Compound & Symmetry & Case & Method & Remark & top zone-centre optical mode [cm⁻¹] & experiment \\
\hline
molybdenum nitride Mo$_4$N$_3$ & C2/m & - & PBEsol & without LO-TO splitting & 601 & - \\
Zr-Mo-Cu compound Zr$_5$MoCu$_2$ & I4/mmm & - & MACE-MPA-0 (machine-learned potential) & without LO-TO splitting & 155 & - \\
Y3PdIn5 & P-62m & - & PBEsol & without LO-TO splitting & 171 & - \\
Mg6SnAl & P4/mmm & - & PBEsol & without LO-TO splitting & 258 & - \\
Zr-Au-Ga compound ZrAuGa & P6$_3$/mmc & - & HSE06 & without LO-TO splitting & 219 & - \\
antiperovskite Lu$_3$AlC & Pm$\bar{3}$m & - & PET-MAD-S 1.6 (machine-learned potential) & without LO-TO splitting & 438 & - \\
ordered Ge$_2$Si$_2$H$_3$Cl$_5$ & P$\bar{1}$ & - & rVV10 & without LO-TO splitting & 2076 & - \\
La-Pt-Ni compound La$_2$PtNi & Pmc2$_1$ & - & PET-OMat-S (machine-learned potential) & without LO-TO splitting & 125 & - \\
C$_6$Al$_2$Cl$_{10}$N$_2$S$_4$ & P$\bar{1}$ & at 0.5 GPa & r²SCAN+D3(BJ) & without LO-TO splitting & 1541 & - \\
ordered AlP$_{0.5}$As$_{0.5}$ & R3m & - & LDA & without LO-TO splitting & 423 & - \\
orthorhombic SiSe2 & Ibam & +1.5% biaxial strain in the (001) plane & r²SCAN+D3(BJ) & without LO-TO splitting & 508 & unstrained SiSe2 (bulk chain structure of edge-sharing tetrahedra, Ibam): highest zone-centre phonon 515 cm⁻¹ (Raman) \\
Lu$_3$O$_4$I & P4/mmm & - & PET-MAD-S 1.6 (machine-learned potential) & without LO-TO splitting & 558 & - \\
calcium nickel antimonide CaNi$_2$Sb$_2$ & P4/nmm & - & PET-OMat-S (machine-learned potential) & without LO-TO splitting & 225 & - \\
yttrium platinum germanide YPt$_2$Ge$_2$ & P4/nmm & at 3 GPa & PBEsol & without LO-TO splitting & 277 & - \\
LaNa3Se3 & R-3 & - & PET-OMAD-S (machine-learned potential) & without LO-TO splitting & 204 & - \\
lanthanum manganese antimonide La$_3$MnSb$_5$ & P6$_3$/mcm & - & PET-OMat-S (machine-learned potential) & without LO-TO splitting & 166 & - \\